Simulation summary

With hybrid DFT (HSE06), we obtain for I at the Br position (next to 2 Lu) in a sheet of LuScS₂Br₂ (substitution level 1/12) a theoretical width of the largest electronic gap close to E_F of 3.390 eV and a theoretical HOMO-LUMO energy gap ΔE_HL of 3.390 eV.
With TASK, we obtain for a neutral Te vacancy (next to 1 Cd, 1 Hg and 2 Mg) in Mg2Cd2HgTe5 (space group C2) (30-atom cell) a theoretical width of the largest electronic gap close to E_F of 2.383 eV and a theoretical HOMO-LUMO energy gap ΔE_HL of 2.383 eV.
Calculations on a neutral Ni vacancy in V2FeNiSn2 (space group I-42d) (24-atom cell) with RS-DDH yield a theoretical width of the largest electronic gap close to E_F of 0.312 eV and a theoretical HOMO-LUMO energy gap ΔE_HL of 0.312 eV.
Calculations on a neutral Br vacancy in Li₂PdBr₆ (space group P3̄1m) (27-atom supercell) with HISS yield a theoretical width of the largest electronic gap close to E_F of 2.037 eV, a theoretical HOMO-LUMO energy gap ΔE_HL of 2.037 eV, a cell spin magnetic moment of 1 μ_B and a maximum atom-resolved spin moment of 0.458 μ_B.
With DFT-PBEsol, we obtain for a neutral S vacancy (next to 4 Hg) in CdHg2S3 (space group I-4m2) (30-atom cell) a theoretical width of the largest electronic gap close to E_F of 0.788 eV and a theoretical HOMO-LUMO energy gap ΔE_HL of 0.788 eV.
With HLE17, we obtain for Sn at the Al position in Al₂CS (space group P4̄m2) (substitution level 1/16) a theoretical width of the largest electronic gap close to E_F of 1.094 eV and a theoretical HOMO-LUMO energy gap ΔE_HL of 0.000 eV.
Calculations on rhombohedral YOCl with rVV10 yield a theoretical width of the largest electronic gap close to E_F of 4.165 eV and a theoretical HOMO-LUMO energy gap ΔE_HL of 4.165 eV.
Calculations on vanadium at the Ti position in Li₂Ag₂TiS₄ (space group I4̄2m) (substitution level 1/4) with DFT (r2SCAN) yield a theoretical width of the largest electronic gap close to E_F of 0.437 eV and a theoretical HOMO-LUMO energy gap ΔE_HL of 0.437 eV.
Calculations on a neutral H interstitial in Cd5ZnS5Te (space group Cm) (36-atom cell) with hybrid DFT (HSE06) yield a theoretical width of the largest electronic gap close to E_F of 1.096 eV and a theoretical HOMO-LUMO energy gap ΔE_HL of 0.000 eV.
Calculations on a neutral Au antisite on the Ag site (6-fold site) in Ag₃AuS₂ (space group C2/c) (24-atom supercell) with DFT (r2SCAN) yield a theoretical width of the largest electronic gap close to E_F of 1.031 eV and a theoretical HOMO-LUMO energy gap ΔE_HL of 1.031 eV.
Calculations on MgZrF₆ (space group Fm3̄m) with optB86b-vdW yield a theoretical width of the largest electronic gap close to E_F of 6.925 eV and a theoretical HOMO-LUMO energy gap ΔE_HL of 6.925 eV.
With r²SCAN+D3(BJ), we obtain for a neutral Sn vacancy in spinel SnGe₂N₄ (28-atom supercell) a theoretical width of the largest electronic gap close to E_F of 0.829 eV and a theoretical HOMO-LUMO energy gap ΔE_HL of 0.829 eV.
With hybrid DFT (HSE06), we obtain for Co at the Rh position in Li₃RhH₄ (space group Cmcm) (substitution level 1/8) a theoretical width of the largest electronic gap close to E_F of 0.679 eV and a theoretical HOMO-LUMO energy gap ΔE_HL of 0.679 eV.
Calculations on Ge at the Bi position in Ba₂BiNbO₆ (space group C2/c) (substitution level 1/4) with DD-RSH-CAM yield a theoretical width of the largest electronic gap close to E_F of 2.534 eV, a theoretical HOMO-LUMO energy gap ΔE_HL of 1.524 eV, a cell spin magnetic moment of 1 μ_B and a maximum atom-resolved spin moment of 0.158 μ_B. Experimentally, Ba2BiNbO6 (double perovskite, R-3) has a band gap of 2.8 eV (film, 300 K, UV-vis-NIR absorption).
With DFT (r2SCAN), we obtain for a neutral P vacancy (site 2 of 4) in ordered In₀.₁₂₅Ga₀.₈₇₅P (space group Amm2) (32-atom supercell) a theoretical width of the largest electronic gap close to E_F of 0.300 eV and a theoretical HOMO-LUMO energy gap ΔE_HL of 0.000 eV.
With r²SCAN+SOC, we obtain for Hf at the Sc position (site 3 of 3) in Y₂Sc₃In₂N₇ (space group R3m) (substitution level 1/9) a theoretical width of the largest electronic gap close to E_F of 0.960 eV and a theoretical HOMO-LUMO energy gap ΔE_HL of 0.000 eV.
Calculations on La at the Sc position (site 3 of 4) in Y₂Sc₄O₉ (space group Cm) (substitution level 1/8) with hybrid DFT (HSE06) yield a theoretical width of the largest electronic gap close to E_F of 5.393 eV and a theoretical HOMO-LUMO energy gap ΔE_HL of 5.393 eV.
Calculations on a neutral H vacancy in BaHBr₂ (space group P2/m) (32-atom supercell) with sX-LDA yield a theoretical width of the largest electronic gap close to E_F of 4.131 eV, a theoretical HOMO-LUMO energy gap ΔE_HL of 4.131 eV, a cell spin magnetic moment of 1 μ_B and a maximum atom-resolved spin moment of 0.376 μ_B.
Calculations on ordered In₀.₇₅Al₀.₂₅P₀.₅As₀.₅ (space group P3m1) with hybrid DFT (HSE06) yield a theoretical width of the largest electronic gap close to E_F of 1.171 eV and a theoretical HOMO-LUMO energy gap ΔE_HL of 1.171 eV.
With DFT-PBEsol, we obtain for Cd₅HgSe₆ (space group P31m) a theoretical width of the largest electronic gap close to E_F of 0.256 eV and a theoretical HOMO-LUMO energy gap ΔE_HL of 0.256 eV.
With DFT (r2SCAN), we obtain for Bi substituting for Sb in Zn3SbI3 (space group Pm) (1 in 4) a theoretical width of the largest electronic gap close to E_F of 1.280 eV and a theoretical HOMO-LUMO energy gap ΔE_HL of 1.280 eV.
Calculations on ordered In₀.₂₅Ga₀.₂₅Al₀.₅N (space group I4̄2m) with hybrid DFT (HSE06) yield a theoretical width of the largest electronic gap close to E_F of 3.181 eV and a theoretical HOMO-LUMO energy gap ΔE_HL of 3.181 eV.
With PBE0, we obtain for a neutral Li interstitial in Cs₂SrMnBr₆ (space group P3̄m1) (30-atom supercell) a theoretical width of the largest electronic gap close to E_F of 2.512 eV, a theoretical HOMO-LUMO energy gap ΔE_HL of 1.923 eV, a cell spin magnetic moment of 14 μ_B and a maximum atom-resolved spin moment of 4.564 μ_B.
Calculations on CsRb2MgBr5 (space group Immm) with DD-r²SCANH yield a theoretical width of the largest electronic gap close to E_F of 6.900 eV and a theoretical HOMO-LUMO energy gap ΔE_HL of 6.900 eV.